Simulation summary

crystal, space group, system, theory, remark, electronic contribution to the dielectric constant, experimental value
antifluorite dimagnesium germanide, Fm-3m, structure relaxed with r2SCAN+D4, DFT (r2SCAN), -, 12.9, electronic permittivity = 13.9
cristobalite-type BPO4, I-4, -, DFT-PBEsol, -, 2.65, "electronic permittivity = 2.7 (tetragonal I-4, single crystal, in the basal plane, 300 K, FTIR reflectivity)"
tetragonal Ba9SrTi10O30, P4, structure from r2SCAN with the rVV10 vdW correction, DFT (r2SCAN), -, 5.58, -
fergusonite LaNbO4, C2/c, -, PBE0, -, 4.12, -
beta-gallium monosulfide, P63/mmc, structure from r2SCAN with the rVV10 vdW correction, DFT-PBEsol, on the structure from r²SCAN+rVV10, 6.47, "electronic permittivity = 5.3 (hexagonal, along c)"
triclinic disilver dimolybdate, P-1, -, DFT (LDA), -, 7.35, -
chalcopyrite ZnSiAs2, I-42d, -, revPBE+D3, -, 12.2, electronic permittivity = 10.475 (along c)
diamond cubic Si, Fd-3m, -, HSE06+D3, -, 11.1, electronic permittivity = 12 (diamond)
fluorite-type strontium dichloride, Fm-3m, -, DFT-PBE, -, 2.88, "electronic permittivity = 2.72 (fluorite, low temperature)"
cubic calcium difluoride, Fm-3m, structure from r2SCAN relaxation, r2SCAN with independent particles and HSE06's gap, -, 2.14, "electronic permittivity = 2.06 (fluorite, at optical frequencies)"
monoclinic gallium monotelluride, -, structure relaxed with r2SCAN+D4, DFT (r2SCAN), -, 8.48, electronic permittivity = 6.2
wurtzite CdS, P63mc, on the r2SCAN+rVV10 structure, hybrid DFT (HSE06), on the structure from r²SCAN+rVV10, 5.09, "electronic permittivity = 5.2 (wurtzite, 298 K)"